DFT (r2SCAN) gives lutetium oxyselenide in P3̄m1 (temperature: 300, carriers: electrons, doping: 19) an electrons' deformation potential of 1.5 eV, an electronic permittivity, as AMSET was given it of 5.2, a static permittivity, as AMSET was given it of 13.6, a polar phonon's effective energy of 46 meV and a longitudinal modulus, as AMSET was given it of 226 GPa.

r2SCAN+rVV10 gives α-ThC2 in C2/c a volume of 15.5 Å³/atom. When ThC2 (C2/c) is measured, the volume is 14.69 Å³/atom (diffraction).

DFT (r2SCAN) predicts that Rb₅Hf₂Cl₁₃ in C2/m has a volume of 32.6 Å³/atom.

r2SCAN+rVV10, averaged at 300 K gives CsHgScI6 in R3 a mean hole mass of 2.14 mₑ.